{"formula": "HgB2SnO6", "sg": "R-3", "case": "neutral point defect V_B, supercell of 40 atoms", "xc": "GW (G0W0@r2SCAN)", "remark": "doubtful", "computed largest energy gap near the Fermi level [eV]": 2.023}
{"formula": "GaS", "sg": "R-3m", "case": "point defect Te_Ga, 1 out of 14", "xc": "r2SCAN+D3(BJ)", "computed largest energy gap near the Fermi level [eV]": 0.686, "computed energy gap between occupied and unoccupied states [eV]": 0.000, "experiment": "GaS (3-layer polytype, R-3m): band gap 2.55 eV (film, room-temperature photoluminescence)"}
{"formula": "wurtzite CdTe", "sg": "P63mc", "case": "Be substituting for Cd, 1 in 18", "xc": "r2SCAN", "computed largest energy gap near the Fermi level [eV]": 1.286, "computed energy gap between occupied and unoccupied states [eV]": 1.286, "experiment": "CdTe (P63mc): band gap 1.47 eV (film, UV-Vis absorption)"}
{"formula": "Ba3LaRu2O9", "sg": "P63/mmc", "case": "neutral O interstitial, 30-atom cell", "xc": "PBEsol0", "computed largest energy gap near the Fermi level [eV]": 1.727, "computed energy gap between occupied and unoccupied states [eV]": 1.727, "net spin magnetisation per cell [μB]": 8, "largest on-site spin moment [μB]": 1.581}
{"formula": "MgZn6O7", "sg": "Cm", "xc": "DD-PBE0", "computed largest energy gap near the Fermi level [eV]": 3.330, "computed energy gap between occupied and unoccupied states [eV]": 3.330}
{"formula": "Ba3V2O8", "sg": "R-3m", "case": "Ca substituting for Ba (6-fold site), 16.7% Ca", "xc": "HSE06", "computed largest energy gap near the Fermi level [eV]": 5.476, "computed energy gap between occupied and unoccupied states [eV]": 5.476, "experiment": "undoped Ba3V2O8 (R-3m): optical gap 3.57 eV (powder, diffuse reflectance edge)"}
{"formula": "CaMg2PAs", "sg": "P3m1", "xc": "r2SCAN", "computed largest energy gap near the Fermi level [eV]": 1.726, "computed energy gap between occupied and unoccupied states [eV]": 1.726}
{"formula": "ordered Hf0.25Zr0.75S1.5Se0.5", "sg": "P2/m", "xc": "HISS+SOC", "computed largest energy gap near the Fermi level [eV]": 1.466, "computed energy gap between occupied and unoccupied states [eV]": 1.466}